DFT results

| crystal | symmetry | system | theory | remark | calculated smallest direct gap [eV] | experiment |
|---|---|---|---|---|---|---|
| Zn8Se2Te3S3 | Pm | - | DFT (r2SCAN) | - | 1.318 | - |
| ZrSn3S7Se | - | sheet | HSE03 | - | 1.208 | - |
| cubic SrTiO3 | Pm-3m | - | DFT (LDA) | - | 2.175 | smallest direct gap = 3.85 eV (spectroscopic ellipsometry at room temperature) |
| CsCd4As3 | P4/mmm | - | DFT (LDA) | doubtful: the gap is so narrow that the bands may be crossed or inverted | 0.104 | - |
| Cd4SSeTe2 | P3m1 | - | B3LYP | - | 1.155 | - |
| LiBaAs | P-6m2 | +2.4% biaxial strain in the (0001) plane, other dimensions held | GW (G0W0@PBEsol) | - | 1.000 | - |
| LaCuOSe | P4/nmm | - | hybrid DFT (HSE06) | - | 2.729 | band gap = 2.8 eV (powder, diffuse reflectance absorption edge) |
| rutile TiO2 | P42/mnm | -0.75% uniaxial strain along [001] | DFT (r2SCAN) | - | 2.248 | unstrained TiO2 (rutile, P42/mnm): smallest direct gap = 3.2 eV |
| Sb2SeTe2 | - | freestanding sheet, +0.5% biaxial strain in its plane | HSE06@PBE | doubtful | 1.311 | - |
| MgZn3O4 | P3m1 | - | HSE06@PBE | - | 2.797 | Mg0.25Zn0.75O (alloy, wurtzite, P63mc): band gap = 3.8 eV (film, 300 K, optical absorption) |
| HfSn3O8 | Amm2 | - | DFT-PBEsol | - | 1.687 | - |
| Zn2SnO4 | Pbam | +1% biaxial strain in the (001) plane, other dimensions held | LAK | - | 2.151 | - |